P3Pt2Sr (P21/c, #14) by r²SCAN => volume per atom 22 A^3/atom
BS5Th6 (C2/m, #12) by r²SCAN => volume per atom 23 A^3/atom
Au3Cl8K3 (C2/c, #15) by r2SCAN+rVV10 => volume per atom 26 A^3/atom
ordered LiI0.25Cl0.75 (Pmn21, #31) by r²SCAN => volume per atom 23 A^3/atom
HfMg2Pd9 (P4/mmm, #123) by r²SCAN => volume per atom 15 A^3/atom
Al2Ga2ScSr (P-3m1, #164) by r²SCAN => volume per atom 22 A^3/atom
GeNi3Y4 (Pmm2, #25) by r²SCAN => volume per atom 21 A^3/atom
As3La6Sb2Se (C2/m, #12) by r2SCAN+rVV10 => volume per atom 31 A^3/atom
O3SeTl (P21/c, #14) by r²SCAN => volume per atom 16 A^3/atom
Cr2MnTe6V (R3, #146) by r2SCAN+rVV10 => volume per atom 25 A^3/atom
Ti2Ta8Ru (C2/m) by r²SCAN => volume per atom 17 A^3/atom
Ba2Pd4AuGe3 (P-4m2) by r²SCAN => volume per atom 21 A^3/atom
Zr5VSb2 (I4/mcm) by r²SCAN => volume per atom 22 A^3/atom
Bi3AsO7 (C2221) by r²SCAN => volume per atom 14 A^3/atom
Ba2S9U3 (C2/c, #15) by r2SCAN+rVV10 => volume per atom 28 A^3/atom
GaNi6Y12 (Im-3, #204) by r²SCAN => volume per atom 24 A^3/atom
AuHf2Ru (P4/mmm, #123) by r²SCAN => volume per atom 18 A^3/atom
Ba2O6PuU (I4/m, #87) by r2SCAN+U => volume per atom 17 A^3/atom
Ge4LaNi6 (P-6m2, #187) by r²SCAN => volume per atom 14 A^3/atom
Ag3ThI8 (R-3m) by r2SCAN+rVV10 => volume per atom 36 A^3/atom
La3Ni8Rh (R-3m, #166) by r²SCAN => volume per atom 15 A^3/atom
InRuY2 (P4/mmm, #123) by r²SCAN => volume per atom 23 A^3/atom
Na2S4SbTl (P-421c, #114) by r2SCAN+rVV10 => volume per atom 24 A^3/atom
Pd5Ag6 (C2/m) by r²SCAN => volume per atom 17 A^3/atom
Bi2GaLa (P21/m, #11) by r2SCAN+rVV10 => volume per atom 28 A^3/atom; vs observed: Bi2GaLa (P6/mmm): volume 29.10 Å³/atom (295 K, diffraction)
AsFePt5 (P4/mmm, #123) by r²SCAN => volume per atom 16 A^3/atom
Br9CaK3Mn2 (P-3m1, #164) by r2SCAN+U+rVV10 => volume per atom 32 A^3/atom
PdGa5 (I4/mcm) by r²SCAN => volume per atom 17 A^3/atom; vs observed: volume 17.33 Å³/atom (diffraction)
ScSe4SnTl2 (P2/m, #10) by r2SCAN+rVV10 => volume per atom 27 A^3/atom
La2CoRh4P3 (P-4m2) by r²SCAN => volume per atom 17 A^3/atom
BaMg3Rh2 (Cmcm, #63) by r²SCAN => volume per atom 22 A^3/atom
Br6InNa2Y (R3, #146) by r2SCAN+rVV10 => volume per atom 32 A^3/atom